Compound  Symmetry  Case  lab value  Method  Remark  Result
Au₆In₅  C2/m, no. 12  -  -  DFT-PBEsol  -  cell volume per atom 20.5 Å3/atom
LuNiIn₂  Cmcm, no. 63  +2.4% biaxial strain in the (001) plane, other dimensions held  -  SG4  -  density of states N(E) averaged over approximately EF ± 0.2 eV 0.425 states/eV per atom
Ca₂PtRhSi₂  P2₁/m, no. 11  +0.75% biaxial strain in the (001) plane  -  PET-OMat-S (machine-learned potential)  -  cell volume per atom 20.3 Å3/atom
TaV₇  I4/mmm, no. 139  +4.5% shear strain between [001] and [100]  -  DFT-HSE06  doubtful: the k-mesh, or the interpolation on it, may be too coarse  strain energy per atom -3.612 meV per atom; shear stress component -1.461 GPa
HfMoSi  Pnma, no. 62  -  -  WC  -  density of states N(E) averaged over approximately EF ± 0.4 eV 0.456 states/eV per atom
PdCuAsO  P4/nmm, no. 129  +0.75% biaxial strain in the (001) plane  -  DFT-r2SCAN  -  cell volume per atom 16.6 Å3/atom
Al7P6Sb  Cm  -  -  DFT-PBEsol  -  cell volume per atom 21.5 Å3/atom
BaSnO₃ (barium metastannate)  P2₁/m, no. 11  -  -  DFT-r2SCAN  doubtful  orientationally averaged effective hole mass (harmonic average) 3.130 m₀
TiCu3Al2  P63/mmc  -  -  GAM  -  density of states N(E) averaged over approximately EF ± 0.4 eV 0.520 states/eV per atom
CoFe7  Fm-3m  -  -  PBEsol+SOC  doubtful  density of states N(E) averaged over approximately EF ± 0.2 eV 1.499 states/eV per atom; largest local spin magnetic moment μ_spin 1.604 μB; largest magnitude of the atomic orbital moment μL 0.046 μB
Cu3TeF8  C222  on the lattice of Ag3TeF8  -  DFT (LDA)  doubtful: it relaxed to a cell whose proportions differ from the given one's by over 8%  largest local spin magnetic moment μ_spin 0.307 μB
epsilon-Bi2O3  Pccn  +2% uniaxial strain along [100]  unstrained Bi2O3 (phase not stated): band gap = 2.8 eV (300 K, direct)  DD-RSH-CAM  -  calculated band-gap energy 3.77 eV
NiMnSb₂O₈  Cmmm, no. 65  -  -  DFT-r2SCAN  -  density 6.302 g/cm^3; average nearest-neighbor distance 1.939 Å; a 6.367 Å; cell parameter along the b axis 6.524 Å; unit-cell parameter c 6.154 Å; mean Ni-site bond distance (CN = 6) 2.026 Å
ordered Hf₀.₂₅Zr₀.₇₅S₀.₂₅Te₁.₇₅  P3m1, no. 156  +1.6% biaxial strain in the (0001) plane  -  MVS  -  density of states N(E) averaged over approximately EF ± 0.4 eV 0.152 states/eV per atom
Mg2Ni10As3P  C2  -  -  WC  -  density of states N(E) averaged over approximately EF ± 0.4 eV 0.629 states/eV per atom
Hf₃Ge₂  P4/mbm, no. 127  at 2.5 GPa  Hf3Ge2 (P4/mbm) at ambient pressure: band gap = 0 eV (metallic, no gap)  HSE03  -  calculated band-gap energy 0.00 eV
Mg₂PbSnTe₄  P2/m, no. 10  -  -  DFT-PBEsol  -  lowest Γ-point phonon frequency excluding acoustic modes (imaginary reported as negative) 33.40 cm⁻¹
Ag₂CdGeS₃Te  Cm, no. 8  -  -  DFT-HSE06  -  ΔEf -0.37 eV/atom
RbYIn2Br6  R3  +1.6% biaxial strain in the (10-10) plane  -  DFT-PBEsol  -  cell volume per atom 38.4 Å3/atom
EuCu₂Ga₂  P4/nmm, no. 129  -  -  DFT-r2SCAN  without LO-TO splitting  highest Γ-point phonon frequency 206 cm⁻¹
CoNiV₂Sb₄  P312, no. 149  -  -  GAM  -  density of states N(E) averaged over approximately EF ± 0.4 eV 0.854 states/eV per atom; spin polarization around the Fermi energy 12.95 %; largest local spin magnetic moment μ_spin 2.248 μB
Mg₂Pt₂ZnIn  P-4m2, no. 115  at 8 GPa  -  r²SCAN+D3(BJ)-ATM  -  density of states N(E) averaged over approximately EF ± 0.2 eV 0.382 states/eV per atom
KMg₄PAs₂  P4/mmm, no. 123  -  -  DFT-PBEsol  -  C13 8.31 GPa; C33 42.72 GPa; C44 2.33 GPa; ν (Hill average) 0.314
Pb₂LaBiO₆  C2/m, no. 12  -  -  SevenNet-0 (machine-learned potential)  -  Voigt–Reuss–Hill shear modulus 33.25 GPa; aggregate Young's modulus Y (VRH) 89.67 GPa; ν (Hill average) 0.348; isotropic aggregate VP 4.110 km/s; transverse acoustic velocity vT in polycrystalline form 1.983 km/s; Debye characteristic temperature from elastic data 258.8 K